| compound | space group | system | functional | remark | result | experiment |
|---|---|---|---|---|---|---|
| AlCr₄CuS₈ | F-43m | +1.5% biaxial strain in the (001) plane | DFT (LDA) | - | largest single-site spin moment (m_max) 2.661 μ_B | unstrained AlCr4CuS8 (F-43m): ordered moment 2.2 μB (for Cr, 2 K, powder neutron diffraction) |
| La2Al3In | Pmm2 | +2% biaxial strain in the (001) plane | PET-OMAD-S (machine-learned potential) | - | E(ε) − E(0) 5.434 meV/atom; average in-plane stress (σxx + σyy)/2 (tensile > 0) 1.737 GPa | - |
| La₂NP | R-3m | +1% biaxial strain in the (0001) plane, other dimensions held | DFT-PBE | without LO-TO splitting | highest optical phonon frequency at Γ 338 cm⁻¹ | - |
| KLiPdBr4 | Pmmm | - | DFT-PBE | - | heat of formation -1.11 eV atom⁻¹ | - |
| bcc elemental sodium | - | - | AM05 | - | atomic volume 36.6 Å³/atom | volume 39.49 Å³/atom (293 K, diffraction) |
| Co₂FeGa | Cmmm | +3% biaxial strain in the (001) plane | DFT-PBEsol | - | lattice constant a 5.784 Å; length of lattice vector b 11.66 Å; c-axis length 2.770 Å; D_calc 8.657 g/cc; average nearest-neighbor distance ⟨dNN⟩ 2.453 Å; d_min(Fe–first shell) 2.438 Å | - |
| Ge₂HfO₆Ti | Fm-3m | on the lattice of Sn2HfTiO6 | hybrid DFT (HSE06) | - | computed smallest valence-to-conduction band gap at the same k-point 2.783 eV | - |
| Cu2MgSnS4 | P-3m1 | at 2 GPa | AM05 | - | density of states within about 0.2 eV of the Fermi energy 0.504 states/eV per atom | - |
| zincochromite (zinc chromite) | - | spins alternating (001) planes | DFT-PBEsol | - | largest single-site spin moment (m_max) 2.288 μ_B; energy relative to the FM-initialized state -77.21 meV per Cr atom | - |
| Ge₂SiSn | P3m1 | P3m1 order with 17% unlike pairs | DFT-PBEsol | - | heat of formation 0.08 eV atom⁻¹ | - |
| SrCdSbF | P4/nmm | - | DFT-PBEsol | - | effective mass of electrons 0.20 m0 | - |
| MoSSe₃W | P3m1 | -0.75% biaxial strain in the (0001) plane | PBE+D3(BJ) | - | lattice constant a 3.221 Å; c-axis length 12.64 Å; D_calc 8.025 g/cc; average nearest-neighbor distance ⟨dNN⟩ 2.485 Å; d_min(W–first shell) 2.414 Å; distance from tungsten to the furthest atom in its first coordination sphere 2.533 Å | - |
| Ge5C | P-62m | - | DFT-PBE | - | heat of formation 0.29 eV atom⁻¹ | - |
| Ta2O5 | Pmmn | +0.75% biaxial strain in the (001) plane | PET-OMat-S (machine-learned potential) | - | lowest zone-centre optic mode frequency (negative when imaginary) 23.53 cm⁻¹ | - |
| defect chalcopyrite ZnGa2Se4 | I-4 | - | DFT-PBEsol | - | atomic volume 23.5 Å³/atom | - |
| Al₃O₆V | R3 | - | DFT-PBE | - | largest single-site spin moment (m_max) 1.827 μ_B | - |
| MoSe₄W | - | isolated sheet, +2% biaxial strain in its plane | PW91 | - | electron affinity (EA) 4.07 eV | - |
| InAlN2 | P3m1 | - | GW (G0W0@PBE) | - | computed energy band gap 1.52 eV | Al0.5In0.5N (alloy, wurtzite, P63mc): optical gap 2.56 eV (film, sputtered on sapphire, degenerate n-type 10^20-10^21 cm-3, Burstein-Moss shifted) |
| delafossite AgScO2 | R-3m | - | DFT-PBE | without LO-TO splitting | highest optical phonon frequency at Γ 608 cm⁻¹ | - |
| RbMnTe2 | I-4m2 | +3% biaxial strain in the (100) plane | DFT (LDA) | - | net magnetic moment μ 1.00 μB/atom | - |
| Mo2ReS5Se | - | sheet, +2% uniaxial strain along a shortest lattice vector | DFT-PBEsol | - | computed energy band gap 0.00 eV | - |
| B2 RuTa | Pm-3m | - | DFT-PBEsol | - | atomic volume 15.5 Å³/atom | volume 16.19 Å³/atom (diffraction) |
| AlBNP | P3m1 | -1% biaxial strain in the (0001) plane | PET-OMat-S (machine-learned potential) | without LO-TO splitting | highest optical phonon frequency at Γ 848 cm⁻¹ | - |
| body-centered cubic elemental potassium | - | - | DFT (r2SCAN) | - | density of states within about 0.2 eV of the Fermi energy 0.702 states/eV per atom; average Fermi velocity 8.991 10⁵ m/s; isotropically averaged Drude plasma energy 4.251 eV; directionally averaged resistivity–mean free path product 22.85 10⁻¹⁶ Ω m² | plasma energy 3.84 eV (300 K, extrapolated from infrared, Drude fit from infrared) |
| plumbous fluoride (PbF₂) | P4₂/mnm | - | DFT (r2SCAN) | doubtful: it includes the strain energy of another functional's geometry | heat of formation -2.49 eV atom⁻¹ | PbF2 (phase not stated): formation enthalpy -664 kJ/mol (298 K) |
| L12 AuTi₃ | - | - | DFT-PBE | - | atomic volume 16.9 Å³/atom | volume 17.83 Å³/atom (diffraction) |
| Ge5STe4 | I4/mmm | - | vdW-DF-C09 | - | heat of formation -0.15 eV atom⁻¹ | - |
| chalcopyrite AISe | I-42d | - | DFT-PBE | - | lowest zone-centre optic mode frequency (negative when imaginary) 28.13 cm⁻¹ | - |
| AlAsInP | R3m | +1% biaxial strain in the (0001) plane | DFT-PBEsol | - | lowest zone-centre optic mode frequency (negative when imaginary) 67.09 cm⁻¹ | - |
| SnGeS4 | - | sheet, -1% uniaxial strain in its plane, at right angles to a shortest lattice vector | DFT-PBE | - | E(ε) − E(0) 0.975 meV/atom; uniaxial stress (tension positive) -0.754 N/m | - |
| Ti2W2CN | I-4m2 | - | DFT-PBEsol | - | heat of formation -0.61 eV atom⁻¹ | - |
| Ag₃In₃Ni₄ | P2/m | - | LAK | - | density of states within about 0.2 eV of the Fermi energy 0.563 states/eV per atom | - |